Compound & Symmetry & Method & Computed band-gap energy [eV] & experiment \\
\hline
Cs2(N3)Br & I4/mmm & HSE06 hybrid DFT & 5.35 & - \\
KSrCl3 & R3c & DD-RSH-CAM with spin-orbit coupling & 9.15 & - \\
Mg2HfTiO6 & R3 & HSE06 with spin-orbit coupling & 5.57 & - \\
TlAuF6 & R-3m & HSE06 hybrid DFT & 2.30 & - \\
Sr2MnGaO5 & Pmn21 & r2SCAN meta-GGA & 1.63 & - \\
raspite (PbWO4) & P21/c & an optimally tuned hybrid with spin-orbit coupling & 4.23 & optical gap = 3.75 eV (6 K, exciton band from reflectance with Kramers-Kronig analysis) \\
Cs2NaPdCl6 & I4/mmm & HSE06 hybrid DFT & 1.29 & - \\
AgMg2AlS4 & Pmn21 & HSEsol & 3.72 & - \\